Computed values

* In4PAsSb2 (space group #160), pressure: 1.5 GPa: r2SCAN+rVV10+SOC mean atomic volume 29.8 Å³ per atom
* SnZnCu2S4 (space group #121), uniaxial strain ε = +1.5% along [100]: LDA mean atomic volume 18.9 Å³ per atom [experiment: unstrained SnZnCu2S4 (I-4): volume = 20.02 Å³/atom (293 K, diffraction)]
* AlRh2B2 (space group #139): r2SCAN mean atomic volume 11.0 Å³ per atom
* LaCa (space group #187): r2SCAN mean atomic volume 39.7 Å³ per atom
* AlP (space group P42/mnm), -3% biaxial strain in the (100) plane: PBEsol mean atomic volume 20.7 Å³ per atom
* AuAgSr2O4 (space group #12): PBEsol+D3(BJ) mean atomic volume 14.9 Å³ per atom
* Ga4InBP6 (space group #156): r2SCAN mean atomic volume 19.7 Å³ per atom
* Ga2Ag2SeSTe2 (space group #5), +1% equibiaxial strain in (001): HSE06 mean atomic volume 27.2 Å³ per atom
* ScRhNiIn (space group Imm2): HSE06 mean atomic volume 15.9 Å³ per atom
* Ni2InCa2 (space group #71): r2SCAN mean atomic volume 20.8 Å³ per atom
* PdAg3 (space group P63/mmc): PBEsol mean atomic volume 16.1 Å³ per atom
* Au2SiS3 (space group Cmc21): LDA (remark: doubtful: it relaxed to a cell whose proportions differ from the given one's by over 8%) mean atomic volume 21.2 Å³ per atom
* AlB (space group #166): rev-vdW-DF2 mean atomic volume 10.8 Å³ per atom
* Ag2O3 (space group #43), -3% equibiaxial strain in (100): HSE06 mean atomic volume 12.2 Å³ per atom [experiment: unstrained Ag2O3 (Fdd2): volume = 12.36 Å³/atom (diffraction)]
* In2BP3 (space group #119), uniaxial strain ε = +1.5% along [001]: SOGGA mean atomic volume 19.9 Å³ per atom
* fluorite-type PtSn2 (space group Fm-3m): PET-OMAD-S (machine-learned potential) mean atomic volume 22.3 Å³ per atom [experiment: volume = 22.25 Å³/atom (diffraction)]
* VZrSb (space group #139): PBEsol mean atomic volume 19.0 Å³ per atom
* Nb2TiSiC4 (space group P3m1): OFR2 mean atomic volume 12.9 Å³ per atom
* Al4PAs2Sb (space group #115): PET-OMAD-S (machine-learned potential) mean atomic volume 23.6 Å³ per atom
* InNi (space group #194): PBEsol mean atomic volume 17.1 Å³ per atom
* Bi2CaBa4O2 (space group #123): r2SCAN mean atomic volume 32.7 Å³ per atom
* ZnHgTe2 (space group #8): Stillinger-Weber (force field) mean atomic volume 30.9 Å³ per atom
* Ni2RhLa2 (space group #71): HSE06 mean atomic volume 19.5 Å³ per atom
* ZrNbWPd (space group Immm), +2% uniaxial strain along [010]: r2SCAN+D3(BJ)-ATM mean atomic volume 17.3 Å³ per atom
* PdScP (space group #189): r2SCAN mean atomic volume 15.8 Å³ per atom
* NaErO2 (space group I41/amd): LDA+U mean atomic volume 12.6 Å³ per atom [experiment: NaErO2 (C2/c): volume = 13.46 Å³/atom (diffraction)]
* KTlS3 (space group Cmc21): LDA mean atomic volume 24.0 Å³ per atom
* Y2SiBr2 (space group #166): LDA mean atomic volume 26.3 Å³ per atom
* ZnSiN2 (space group I-42d), at 3 GPa: r2SCAN mean atomic volume 10.1 Å³ per atom
* ZnBaO2 (space group #166): vdW-DF3-opt1 mean atomic volume 21.7 Å³ per atom [experiment: ZnBaO2 (P3121): volume = 17.00 Å³/atom (diffraction)]
* HgCN2 (space group #14), +3% equibiaxial strain in (010): rVV10 mean atomic volume 16.3 Å³ per atom [experiment: unstrained HgCN2 (P21/c): volume = 15.25 Å³/atom (diffraction)]
* zinc-blende ZnO, uniaxial strain ε = +2.4% along [001]: mBEEF mean atomic volume 12.2 Å³ per atom [experiment: unstrained ZnO (P63mc): volume = 11.90 Å³/atom (298 K, diffraction)]